compound, symmetry, system, experiment, method, remark, calculated band gap [eV]
Tm2CdS4, Fd-3m, -, "optical gap = 2.4 eV (spinel, approximate, optical absorption)", OFR2, 4f levels left out, 1.28
Cs2Sb, Pnma, on the r2SCAN+rVV10 structure, -, G0W0 from HSE06, -, 1.33
Ba4Ge3S9Cl2, "P63, hexagonal", structure relaxed with r2SCAN+rVV10, band gap = 2.91 eV (hexagonal), HISS, -, 4.30
α-magnesium hydride, -, -, -, revPBE+D3, -, 3.86
TlGaTe2, I4/mcm, -, band gap = 0.84 eV (thermal gap from electrical transport), "HSE06, corrected for spin-orbit coupling", -, 0.81
LiTi2O4 spinel, -, -, -, AM05, -, 0.00
cerussite (lead carbonate), -, -, band gap = 4.4 eV, PBEsol, -, 3.27
orthorhombic holmium cobaltite, -, -, -, B3LYP, 4f levels left out, 3.32
KBaB5O9, "P21/c, monoclinic", -, -, vdW-DF-cx, -, 5.27
vacancy-ordered double perovskite rubidium hexabromotellurate, "Fm-3m, cubic", structure relaxed with r2SCAN+rVV10, "optical gap = 2.07 eV (powder, UV-visible absorption edge)", PBEsol-1/2, -, 2.75
RbCu2VS4, "Ama2, orthorhombic", -, band gap = 1.45 eV (optical measurement), optB86b-vdW, -, 1.09
Li3N (lithium nitride), "P6/mmm, hexagonal", structure relaxed at the r²SCAN level, "band gap = 2.18 eV (hexagonal alpha-Li3N, single crystal, optical measurement)", G0W0 from HSE06, -, 2.63